Calculated properties

DFT-HSE06 run on Ba₂YAlSe₅ (P2₁/m, no. 11) finished: theoretical band gap = 1.9 eV
r2SCAN+U run on Li2MnV3O8 (R3) finished: density = 4.01 g/cm³, energy above competing phases = 42 meV/atom
DFT-PBE run on EuBeH₄ (Cmcm, no. 63) finished: net magnetic moment = 1.2 μB per atom
DFT-r2SCAN run on TlRuF₆ (R3̄, no. 148) finished: theoretical least direct gap = 1.77 eV
DFT-r2SCAN run on La₄O₄(O₂)F₂ (Pmm2, no. 25) finished: volume = 17 Å³ per atom
optB86b-vdW run on Pb₂BrF₃ (P3̄m1, no. 164) finished: net magnetic moment = 0.0 μB per atom
r2SCAN+D4 run on GaI₂Br (P2₁/c, no. 14) finished: density = 4.29 g/cm³, energy above competing phases = 4 meV/atom
DFT-r2SCAN run on Na₂Zn₂O₃ (P2₁/c, no. 14) finished: volume = 13 Å³ per atom [experimental value: volume 12.91 Å³/atom (diffraction)]
r2SCAN+rVV10 run on PdBrF (Pmmn) finished: net magnetic moment = 0.0 μB per atom
DFT-r2SCAN run on As₂Te₂Se (Cm, no. 8) finished: volume = 36 Å³ per atom
r2SCAN+rVV10 run on K₄Na₂S₃ (Ama2, no. 40) finished: volume = 26 Å³ per atom
r2SCAN+rVV10 run on Cs₂NaI (Fm3̄m, no. 225) finished: net magnetic moment = 0.0 μB per atom
DFT-PBEsol run on EuSO4 (I41/a) finished: energy to lift an f electron into the empty bands, in the Hubbard-I limit = 3.4 eV
DFT-r2SCAN run on RuGe₄P₄ (P1, no. 1) finished: volume = 18 Å³ per atom
DFT-r2SCAN run on HfBeB (P6₃/mmc, no. 194) finished: net magnetic moment = 0.0 μB per atom
DFT-HSE06 run on BaTeO₄ (I4₁/a, no. 88) finished: theoretical band gap = 4.6 eV
PBEsol+DMFT at 600 K with U = 4.9 eV, paramagnetic run on La₂MnMoO₆ (P2₁/c, no. 14), u: 4.9, double counting: following, kelvin: 600 finished: paramagnet's gap by DMFT = 0.3 eV, paramagnet's largest lasting local moment along one axis by DMFT = 4.7 μB, largest instantaneous local moment along one axis by DMFT = 4.77 μB
DFT-r2SCAN run on CaBeSiO₄ (P1, no. 1) finished: formation energy = -3.2 eV per atom
r2SCAN+U run on Fe₃VO₇ (R3m, no. 160) finished: volume = 12 Å³ per atom
DFT-r2SCAN run on Rb₄Au₂Te (I4/mmm, no. 139) finished: formation energy = -0.7 eV per atom
DFT-r2SCAN run on Li₂PtSb (F4̄3m, no. 216) finished: shear modulus = 34 GPa, Young's modulus = 90 GPa
DFT-r2SCAN run on Ce₂NiN₂ (I4/mmm, no. 139) finished: shear modulus = 68.6 GPa, Young's modulus = 177 GPa
r2SCAN+U run on CrO (Cmcm, no. 63) finished: net magnetic moment = 0.0 μB per atom
DFT-PBE run on MgGa (P4/mmm, no. 123) finished: shear modulus = 21 GPa, Young's modulus = 54 GPa
DFT-r2SCAN run on MgAlCrO₄ (Imma, no. 74) finished: net magnetic moment = 0.0 μB per atom
DFT-PBE run on Ba₃Al₂Si₃ (P6̄2m, no. 189) finished: formation energy = -0.3 eV per atom
DFT-r2SCAN run on Heusler Co₂VSn finished: theoretical band gap = 0.0 eV
DFT-r2SCAN run on SiAs (P6₃/mmc, no. 194) finished: density = 3.57 g/cm³, energy above competing phases = 16 meV/atom, cohesive energy = 3.88 eV/atom [experimental value: SiAs (C2/m): density 3.76 g/cm³]
derived from G0W0 with the Bethe-Salpeter equation (from r2SCAN) run on Ba(N₃)Cl (P2₁/m, no. 11) finished: theoretical mismatch between the optical gap and 3.9 eV = 0.66 eV
r2SCAN+rVV10 run on NiNbSe₃ (C2/m, no. 12) finished: density = 5.98 g/cm³, energy above competing phases = 60 meV/atom, cohesive energy = 4.67 eV/atom, states at Fermi level = 0.56 per eV per atom
DFT-PBE run on CuS (Pmmn, no. 59) finished: volume = 19 Å³ per atom [experimental value: CuS (P63/mmc): volume 16.97 Å³/atom (diffraction)]
DFT-r2SCAN run on NaCrH₄ (P2₁, no. 4) finished: largest atomic moment = 2.09 μB, magnetisation = 0.00 T, lead of parallel spins over the best other order = -121.2 meV per magnetic atom